[HSE12] SnGe4Se2Te3 [R3m], (11-20) surface, 8.3 Å film: computed Eg = 1.11 eV
[GGA-PBEsol] TlMnAsI6 [P312, trigonal], (11-20) facet, 14.6 Å film: largest local magnetic moment (spin contribution) = 4.391 μ_B
[N12] Ti2RuSi2 [P4/mbm, tetragonal]: DOS within ~0.2 eV of EF = 0.652 states/eV per atom
[GGA-PBEsol] CsScMnBr6 [P312, trigonal], (11-20) facet, 6.8 Å film: surface energy γ = 0.12 J/m²
[optB86b-vdW] BaIn2O4 [P2_1/m, monoclinic], Pb(In) defect (site 1 of 2), 1 in 8: computed largest gap near EF = 1.210 eV, computed energy of the lowest unoccupied state relative to the highest occupied state = 0.000 eV; vs measured: undoped BaIn2O4 (monoclinic, P21/c): band gap = 2.8 eV (powder, diffuse reflectance)
[r²SCAN] Y3In3Se2S4 [P1, triclinic] (remark: doubtful: this method may have relaxed the cell to another structure than the given one): static εr = 21.1
[PET-OMAD-S (machine-learned potential)] Pd3AuSb8 [R-3], (0001) surface, 7.5 Å film: surface energy γ = 0.99 J/m²
[HSE] Ti4SiBi2, (101) film, about 9 Å thick (on the ordered crystal's own axes), with Zr for the outermost Ti: computed Eg = 0.00 eV
[optB88-vdW] Ti3WRu4 [R-3m, rhombohedral], neutral Ru(Ti) defect (site 2 of 2), 32-atom cell: DOS within ~0.4 eV of EF = 0.730 states/eV per atom
[r²SCAN] IrPd2Zn5 [I4/mmm], (100) surface, 3.9 Å film (remark: doubtful): DOS within ~0.2 eV of EF = 0.438 states/eV per atom
[r²SCAN] SrCaZn2Si2 [P-3m1, trigonal], (11-20) facet, 6.3 Å film: DOS within ~0.2 eV of EF = 0.426 states/eV per atom
[GGA-PBEsol] perovskite KTaO3: computed largest gap near EF = 2.081 eV, computed energy of the lowest unoccupied state relative to the highest occupied state = 2.081 eV; vs measured: band gap = 3.6 eV (n-type)
[SOGGA] SbP [P-1, triclinic], neutral P(i) defect, 36-atom cell: DOS within ~0.4 eV of EF = 0.227 states/eV per atom
[r²SCAN] LiYF4 [I4_1/a, tetragonal], (001) facet, 8.0 Å film: surface energy γ = 0.83 J/m²
[MACE-MPA-0+D3(BJ) (machine-learned potential)] MgCdZnO3 [P6_3mc, hexagonal], neutral V(O) defect (next to 1 Mg and 3 Zn), 48-atom cell, from the pure elements: defect formation energy = 4.94 eV
[GGA-PBEsol] TiVAl2, slab model of the (100) surface, about 8 Å thick ({110} on the underlying tetragonal axes): DOS within ~0.2 eV of EF = 0.748 states/eV per atom